crystal & space group & case & method & remark & V/N [Å³ per atom] & experiment \\
\hline
Co6ZnGaPb4 & P6/mmm & - & PET-OMat-S (machine-learned potential) & - & 17.7 & - \\
IrPdCuAl & F-43m & -0.5% uniaxial strain along [110] & GAM & - & 13.8 & - \\
HfZrVNi & P4mm & - & PBEsol & - & 16.4 & - \\
Ga5N3P2 & R3m & - & HSE06 & - & 14.7 & - \\
Pd2Zn3 & R-3m & - & HISS & - & 14.3 & - \\
Ag2PtCuAl2 & C2 & - & HSE06 & doubtful: the cells may differ in a second way, such as a distortion that only some of them made, so their differences needn't come from the stated change & 15.6 & - \\
Sn3Ge4C & P3m1 & pressure: 6 GPa & AM05 & - & 22.2 & - \\
Ir5Ni & P4/mmm & - & HSE12 & - & 13.3 & - \\
NaAgLiSb & P6_3mc & biaxially strained by +1% in the (0001) plane & WC & - & 22.0 & - \\
beta-Li3N & P63/mmc & - & GAM & - & 9.1 & Li3N (P6/mmm): volume = 11.36 Å³/atom (diffraction) \\
YCuMnGe2 & I-4m2 & +1.5% [110] uniaxial strain & PBEsol & - & 16.7 & - \\
ordered Mg0.75Hg0.25S0.5Se0.25Te0.25 & Cm & - & PBEsol & - & 26.5 & - \\